Y3Fe2Zn (space group P4/mmm) was studied in LDA, where its electronic DOS in a window of about ±0.2 eV centered on the Fermi energy equals 1.507 states/eV per atom, its spin polarization around the Fermi energy equals -53.29 % and its largest on-site spin moment equals 1.179 μ_B.

Ag (space group R3̄m, #166) was studied in WC (remark: doubtful), where its average Fermi velocity equals 13.03 10⁵ m/s.

Within PET-MAD-S 1.6 (machine-learned potential), NaTaF6 (space group Fm-3m) (remark: without LO-TO splitting) is found to have an ω_max(Γ) of 693 cm-1.

CsCdHgGaSe4 (space group C2) was studied in r2SCAN+D4 (remark: doubtful: it includes the strain energy of another functional's geometry), where its mixing energy relative to CsHg₂GaSe₄ and CsCd₂GaSe₄ in the I222 structure equals 11.27 meV/atom.

Within GW (G0W0@HSE06), Al₂MgGeN₄ (space group I4̄2m, #121) is found to have a computed E_gap of 5.3 eV.

Within LDA, Mn₂YSi₂ (space group I4/mmm, #139) is found to have a total magnetic moment per atom of 0.6 μB per atom.

Within PBEsol, WSrO₄ (space group P2/c, #13) is found to have a shortest interatomic distance involving W of 1.780 Å.

α-Ga₂O₃ ((101̄0)-plane biaxial strain: -3.6%, cell clamped out of plane) was studied in PBEsol (remark: without LO-TO splitting), where its ω_max(Γ) equals 758 cm-1. In the lab, Ga2O3 (corundum, R-3c) shows a highest zone-centre phonon of 686.7 cm⁻¹ (film, Raman scattering).

KTl2InF4 (space group Pm) was studied in MS0, where its mh* (harmonic average over directions) equals 1.912 m_e.

ZrGe₂S₂Se₄ (space group C2, #5) was studied in r2SCAN+rVV10 (remark: doubtful: it relaxed to a cell whose proportions differ from the given one's by over 8%), where its computed E_gap equals 0.3 eV.

Within r2SCAN+SOC, WTiS₂Se₂ (space group Cm, #8) is found to have an electronic DOS in a window of about ±0.2 eV centered on the Fermi energy of 0.445 states/eV per atom.

Within PBEsol, YSrBa₂ (space group Pmmm, #47) is found to have an E_form of 0.2 eV atom⁻¹.

HfY₃Mg₂ (space group P4/mmm, #123) was studied in r²SCAN, where its volume equals 28 Å3/atom.

Within r²SCAN, Au2CuSi (space group P4/mmm) is found to have a computed E_gap of 0.0 eV.

Within rVV10, Mo₂ZrO₈ (space group C2/m, #12) is found to have a computed E_gap of 3.0 eV.

Within revTPSS, ordered PbGe₀.₇₅Sn₀.₂₅ (space group Cm, #8) (remark: doubtful: it includes the strain energy of another functional's geometry) is found to have an E_form of 0.2 eV atom⁻¹.